DFT results

AM05 run on L12 Fe3Ge finished: V/N = 11.5 Å³ per atom [measured: Fe3Ge (P63/mmc): volume 12.21 Å³/atom (diffraction)]
optPBE-vdW run on hexagonal Ba2Ga3Si (space group P6/mmm, No. 191) finished: V/N = 28.4 Å³ per atom
r2SCAN meta-GGA run on tetragonal Ba2O6ScTa (space group P4/mmm, No. 123) finished: V/N = 14.0 Å³ per atom
SevenNet-l3i5 (machine-learned potential) run on YInS2 (space group R-3m) finished: V/N = 26.1 Å³ per atom